Simulation summary

| crystal | space group | method | remark | result | experiment |
|---|---|---|---|---|---|
| CaAuF4 | I4/mcm | DFT-r2SCAN | - | minimum gold–fluorine bond distance d_min 2.12 Å; minimum calcium–fluorine bond distance d_min 2.36 Å | - |
| Ba2 Se3 | C2/m | r2SCAN+rVV10 | - | single-crystal elastic constant C46 -10.3 GPa | - |
| As1 Er1 Te1 | Pnma | DFT-r2SCAN | - | bulk modulus B_0 72 GPa | - |
| Co7P4 | P-6m2 | DFT-r2SCAN | - | Co 3d electron count per atom (filled states) 7.9; Co 3d-band center vs. E_F (occupied states) -2.28 eV; P 3p electron count per atom (filled states) 3.7; P 3p-band center vs. E_F (occupied states) -5.60 eV | - |
| Ge2SiS4 | P21/c | r2SCAN+rVV10 | - | CBM effective mass 0.86 m0 | - |
| Bi1 Rb2 Se4 Tb1 | P2/m | DFT-HSE06 | 4f levels left out | computed bandgap 2.43 eV | - |
| Cu1 O14 S2 Te2 Tm2 | P-1 | r2SCAN shifted to the HSE06 gap | - | refractive index n for 589 nm light polarised at 34° to the c axis 1.74; n(589 nm) at 55° from the b axis 1.81; principal refractive index at 589 nm (6° from a) 1.83 | - |
| K2SnS6O21 | P-3 | r2SCAN + SOC | - | VB spin splitting 0.00 meV; linear spin-splitting coefficient for holes 0.00 eV Å; SOC-induced conduction-band spin splitting 0.00 meV; spin-splitting parameter α of the conduction band 0.00 eV Å | - |
| Rb2 Se4 Tm1 Y1 | P2/m | r2SCAN+rVV10 | - | b-axis hole effective mass 0.51 m0; a-axis hole mass m_h,a 0.51 m0; hole effective mass perpendicular to the ab plane 3.5 m0 | - |
| Ra3 Sr1 Te4 | Cmmm | DFT-HSE06 | - | computed minimum direct band gap 2.50 eV; computed electronic band gap E_g with SOC included 2.16 eV; computed lowest direct energy gap with spin–orbit effects 2.17 eV | - |
| C7H24NNaO5S2 | P-1 | r2SCAN+rVV10 | - | C 2p electron count per atom (filled states) 2.9; band center ε_2p − E_VBM of occupied C states -5.32 eV; O 2p electron count per atom (filled states) 5.0; band center ε_2p − E_VBM of occupied O states -4.83 eV; N 2p electron count per atom (filled states) 3.3; band center ε_2p − E_VBM of occupied N states -5.94 eV | - |
| K2 O4 Pb1 Sn1 | Pmn2_1 | DFT-r2SCAN | - | minimum tin–oxygen bond distance d_min 1.95 Å; minimum lead–oxygen bond distance d_min 2.17 Å; minimum potassium–oxygen bond distance d_min 2.65 Å | - |
| Al4 Ga4 Zn1 | I4/mmm | DFT-r2SCAN | - | interband contribution to ε_2 at 3 eV 5.4; interband contribution to ε_2 at 5 eV 0.99 | - |
| Ir1 V9 | C2/m | DFT-r2SCAN | - | nearest-neighbour V–V distance 2.51 Å; minimum vanadium–iridium bond distance d_min 2.58 Å | - |
| Sr2Cu4SnGe3 | P-4m2 | DFT-r2SCAN | - | modulus of rigidity 40.1 GPa; elastic modulus 103 GPa; Poisson's ratio 0.28; calculated density 6.60 g cm⁻³; B 76.9 GPa; universal anisotropy index A^U 0.11 | - |
| Al1 Mn3 Zr2 | P6_3/mmc | DFT-r2SCAN | - | electric field gradient (EFG) V_zz at zirconium nuclei -0.99 ×10²¹ V/m²; asymmetry parameter η of the Zr EFG tensor 0.15; absolute value of the nuclear quadrupole coupling constant of zirconium 4.22 MHz; maximum zirconium nuclear quadrupole resonance (NQR) frequency 1.26 MHz; electric field gradient (EFG) V_zz at manganese nuclei 2.77 ×10²¹ V/m²; asymmetry parameter η of the Mn EFG tensor 0.42 | - |
| Au1 Ni4 Sc5 | P4/mmm | DFT-r2SCAN | - | average atomic basin volume of scandium from Bader analysis 10.9 Å^3; average atomic basin volume of nickel from Bader analysis 20.7 Å^3; average atomic basin volume of gold from Bader analysis 26.1 Å^3 | - |
| Cu2 S1 Se3 Sn1 Zn1 | Cm | DFT-r2SCAN | - | interband contribution to ε_2 at 0.5 eV 3.2; interband contribution to ε_2 at 0.75 eV 3.2; interband contribution to ε_2 at 1 eV 3.9; interband contribution to ε_2 at 1.25 eV 6.0; interband contribution to ε_2 at 1.5 eV 5.8; interband contribution to ε_2 at 2 eV 3.6 | - |
| Sb2 V1 | I4/mcm | DFT-r2SCAN | - | mean atomic volume 21.4 Å^3/atom | volume 20.18 Å³/atom (293 K, diffraction) |
| Nb2AuSn | P4/mmm | DFT-r2SCAN | - | minimum gold–tin bond distance d_min 2.87 Å; nearest-neighbour Nb–Nb distance 2.87 Å | - |
| Co28 In3 La18 | I4/mmm | DFT-r2SCAN | metallic, and in good metals electrons carry most of the heat | ratio of bulk to shear moduli (K/G) 3.11; longitudinal sound velocity 3.70 km s⁻¹; transverse speed of sound 1.76 km s⁻¹; average speed of sound 1.98 km s⁻¹; Debye temp. 215 K; minimum phonon thermal conductivity 0.54 W m⁻¹ K⁻¹ | - |
| Ho2 Ni1 Sn6 | Cmmm | DFT-r2SCAN | - | modulus of rigidity 45.2 GPa; elastic modulus 112 GPa; Poisson's ratio 0.24; calculated density 8.51 g cm⁻³; B 70.1 GPa; universal anisotropy index A^U 0.21 | - |
| S4 Sn1 Y2 | Fd-3m | r2SCAN+rVV10 | - | m_e* (DOS) 0.96 m0; effective density of states in the conduction band at 300 K 2.4e+19 per cm³; energy offset of the second conduction band from the first 0.00 eV; m_h* 0.77 m0; hole DOS mass m_dh 5.6 m0; 300 K effective density of valence-band states N_V 3.3e+20 per cm³ | - |
| Ca1 Cu4 Ga1 | P-6m2 | DFT-r2SCAN | - | nearest-neighbour Cu–Cu distance 2.48 Å; minimum copper–gallium bond distance d_min 2.50 Å; minimum calcium–copper bond distance d_min 2.97 Å | - |